Calculated properties

Ac₄CoCl₅ [Immm] was studied in SevenNet-l3i5 (machine-learned potential), where its volume equals 31 Å³/atom. α-Ta₂C [P3̄m1] was studied in GGA-PBEsol, where its volume equals 14 Å³/atom. In the lab, Ta2C (P-3m1) shows a volume of 13.77 Å³/atom (293 K, diffraction). Zr₆SnBi₂ [P6̄2m] was studied in r²SCAN, where its volume equals 24 Å³/atom. Within r2SCAN+rVV10, La₃NiSi₃ [Imm2] is found to have a volume of 23 Å³/atom. CdHg2C3N6 [C2/m] was studied in HSE, where its volume equals 14 Å³/atom. Within DFT-LDA, Mg2ZnS2Se [Cmc21] is found to have a volume of 22 Å³/atom. Within GGA-PBEsol, Bi3AsSe3O4 [Amm2] is found to have a volume of 19 Å³/atom. BaZn₂Sb₂ [P3̄m1] was studied in GGA-PBEsol, where its volume equals 28 Å³/atom. Ta₃VPt₈Ni₄ [I222] was studied in r²SCAN, where its volume equals 14 Å³/atom. Within AM05+U, BeZn₃Se₄ [P4̄3m] is found to have a volume of 21 Å³/atom. ordered AgAl₀.₇₅Ga₀.₂₅Se₂ [P1] was studied in HSE, where its volume equals 25 Å³/atom. Within SevenNet-0 (machine-learned potential), ScAgO₂ [P6₃/mmc] is found to have a volume of 14 Å³/atom. Ag₂Au₃In [C2] was studied in SevenNet-l3i5 (machine-learned potential), where its volume equals 19 Å³/atom. Within GGA-PBEsol, CdGa₄Sb₄Te [Cm] is found to have a volume of 30 Å³/atom. Hg₃SSe₂ [Cc] was studied in PET-OMAD-S (machine-learned potential), where its volume equals 28 Å³/atom. Zn4Hg4SeSTe6 [Cm] was studied in Stillinger-Weber (force field), where its volume equals 29 Å³/atom.